Pb5Bi2Te8 (space group P-3m1) by hybrid DFT (HSE06) (remark: without spin-orbit coupling) -> computed band gap 0.9 eV
Mg2ZnBN3 (space group P63/mmc, hexagonal) by hybrid DFT (HSE06) -> computed band gap 2.1 eV
Gd3AlO6 (space group Cmc21, orthorhombic) by DFT (r2SCAN) -> computed band gap 4.4 eV
AsClF2 (space group Ama2, orthorhombic) by HSEsol -> computed band gap 6.0 eV
ternary skutterudite Rh2Ge3S3 (space group R-3) by hybrid DFT (HSE06) -> computed band gap 1.1 eV
CdZrN2 (space group P3m1, trigonal) by hybrid DFT (HSE06) -> computed band gap 2.4 eV
Sr3Mg2O5 (space group Immm, orthorhombic) by hybrid DFT (HSE06) -> computed band gap 2.7 eV
Gd3In5O12 (space group Ia-3d, cubic) by hybrid DFT (HSE06) -> computed band gap 3.4 eV
Ca3MgTe4 (space group Cmmm, orthorhombic) by hybrid DFT (HSE06) -> computed band gap 2.2 eV
Nd2Sn2O7 (space group Fd-3m) by hybrid DFT (HSE06) (remark: 4f levels left out) -> computed band gap 4.5 eV; vs measured: band gap 3.5 eV (pyrochlore)
LiSbTeO6 (space group R3) by DFT (r2SCAN) -> computed band gap 2.2 eV
Hf4NiIr (space group F-43m, cubic) by DFT (r2SCAN) -> computed band gap 0.0 eV
CaZn2N2 (space group P-3m1, trigonal) by G0W0 with spin-orbit coupling -> computed band gap 2.0 eV; vs measured: band gap 1.9 eV (crystalline CaZn2N2, powder, 300 K, optical absorption)
Bi2Mg4O9 (space group P-3c1, trigonal) by r2SCAN0 -> computed band gap 4.2 eV
ScV2O6 (space group Cm, monoclinic) by r2SCANh -> computed band gap 1.4 eV
AlGe (space group P63/mmc) by DFT (r2SCAN) -> computed band gap 0.0 eV
ZrTa3N6 (space group P21/m) by DFT (r2SCAN) -> computed band gap 0.0 eV
Na2HgGeTe4 (space group I-42m, tetragonal) by hybrid DFT (HSE06) -> computed band gap 0.5 eV
calcium hexaaluminate (CaAl12O19) (space group P63/mmc, hexagonal) by DD-r2SCANH -> computed band gap 8.4 eV
Rb2GeSe3 (space group C2/m, monoclinic) by hybrid DFT (HSE06) -> computed band gap 2.5 eV
ordered Mg0.5Cd0.5Te (space group R3m, rhombohedral) by DD-r2SCANH with spin-orbit coupling -> computed band gap 2.4 eV
RhAs2 (space group P21/c) by hybrid DFT (HSE06) -> computed band gap 0.7 eV; vs measured: optical gap 1.15 eV (powder, 298 K, diffuse reflectance)
CaNi3 (space group R-3m, rhombohedral) by revTPSS -> computed band gap 0.0 eV; vs measured: band gap 0 eV (a metal, no gap)
Sc7Ru2Te2 (space group Imm2, orthorhombic) by hybrid DFT (HSE06) -> computed band gap 0.0 eV